manganese palladium germanide (MnPdGe₂) [P2₁] by r2SCAN meta-GGA → E_form -0.2 eV atom⁻¹
Ba₂GeO₄ [C2/m] by the learned potential PET-MAD, at its own relaxed structure and not DFT's → V0 (MLIP-relaxed structure) 17.20 Å3/atom, formation energy ΔEf with structures relaxed and evaluated by a machine-learned interatomic potential -2.711 eV atom⁻¹, energy relative to competing phases from a machine-learning potential at its own optimized geometries 27 meV atom⁻¹
barium molybdenum technetium oxide (Ba₄Mo₃TcO₁₂) [Im3̄m] by r2SCAN meta-GGA → E_form -2.6 eV atom⁻¹
intermetallic NiPd₂Zn [P4/mmm] by r2SCAN meta-GGA (remark: the magnetic order is undecided) → magnetization M 0.2 μB per atom
osmium chloride (OsCl₅) [P1̄] by HSE06 hybrid DFT → computed Eg^dir 1.82 eV
Ca2Si [P-62m] by r2SCAN+rVV10 → bulk modulus B 42 GPa
AsCd₆Cr₁₆GaGeS₃₁ [Cm] by HSE06 hybrid DFT → computed band gap 1.0 eV
tungsten germanide (WGe₂) [I4/mmm], ISPIN = 1 by r2SCAN meta-GGA → cell volume per atom 15 Å3/atom
intermetallic CoGa₂ [P4/mmm] by r2SCAN meta-GGA → E_form -0.2 eV atom⁻¹
BCeN [Cmcm], ISPIN = 1 by r2SCAN meta-GGA → density 7.21 g/cc, cohesive energy Ec 6.33 eV atom⁻¹, electronic density of states at the Fermi level N(EF) 0.686 per eV per atom
niobium iron carbide (Nb₃Fe₃C) [Fd3̄m], double counting: fixed, bands: pbesol, kelvin: 600 by PBEsol+DMFT at 600 K with a fixed double counting, paramagnetic → DMFT-calculated electronic gap of the paramagnet 0.0 eV, DMFT quasiparticle mass enhancement m*/mb 1.42, linear specific-heat coefficient γ (DMFT, per f.u.) 23.6 mJ/(mol K²), largest screened local moment along one axis from paramagnetic DMFT 0.42 μB, maximum instantaneous local moment along a single axis (DMFT) 1.86 μB
Sc6Fe16Si7 [I4/mmm] by r2SCAN meta-GGA → E_form -0.4 eV atom⁻¹
AsTeS [P-1] by optB86b-vdW → E_form 0.0 eV atom⁻¹
As₂CrMn₂O₂Sr₂ [I4/mmm] by r2SCAN meta-GGA → magnetization M 0.0 μB per atom
wurtzite-derived N₃PZn₂ by r2SCAN meta-GGA → computed band gap 3.1 eV; vs expt.: band gap 4.2 eV (powder, N K-edge X-ray emission and absorption spectroscopy)
manganese silicide (MnSi₂) [Fddd] by r2SCAN+rVV10 → maximum on-site magnetic moment 1.52 μB, net magnetization 0.00 T, magnitude of the spin polarization at the Fermi level 0.00 %, energy of the lowest non-ferromagnetic order relative to the ferromagnetic state -9.7 meV per magnetic atom